GGA-PBE run on chalcopyrite AgGaSe2 in I-42d finished: calculated least direct gap = 0.22 eV; vs observed: band gap = 1.8 eV
r²SCAN run on Lu2BeO4 in P21/m finished: energy above competing phases = 56 meV/atom
r²SCAN+rVV10 run on KHgP in P6₃/mmc finished: volume = 26.9 Å³ per atom
GGA-PBE run on titanium difluoride in Fm-3m finished: magnetic moment = 0.00 μB per atom
r²SCAN+rVV10 run on LiCdI₃ in P3m1 finished: magnetic moment = 0.00 μB per atom
r²SCAN+rVV10 run on RbNiO₂ in C2/m (remark: the magnetic order is undecided) finished: magnetic moment = 0.00 μB per atom
PBE linear response run on antiperovskite Co₃PdN, transition: Curie finished: Curie-Weiss temperature by linear response = 1103 K
DD-r²SCANH with spin-orbit coupling run on lanthanum triiodide in P6₃/m finished: calculated band gap = 3.53 eV; vs observed: LaI3 (Cmcm): band gap = 3.3 eV
HSE run on O'3-sodium nickelate in C2/m finished: formation energy = -1.35 eV per atom
r²SCAN+D3 run on slaked lime in Pca2₁ finished: calculated band gap = 5.40 eV
GGA-PBE run on Sr₂CrRuO₆ in R-3 finished: magnetic moment = 0.00 μB per atom
r²SCAN run on Na₉Ir₂O₉ in P-1 finished: formation energy = -1.33 eV per atom
r²SCAN run on YNb₄N₅ in R-3m, treated as non-magnetic finished: volume = 11.3 Å³ per atom
the Hubbard-I limit (on PBEsol, with multiplets scaled to measurement) run on CaSm3N in Pm-3m finished: height of the empty 4f level above the Fermi level = 0.90 eV, valence of the lanthanide in the Hubbard-I limit = 3
r²SCAN run on NaLaCu₂P₂ in P-3m1 finished: magnetic moment = 0.00 μB per atom
HSE run on calcium metagermanate in Cmcm finished: formation energy = -2.33 eV per atom; vs observed: CaGeO3 (triclinic, P-1): formation enthalpy = -1285.3 kJ/mol, or -2.6642 eV/atom (298 K)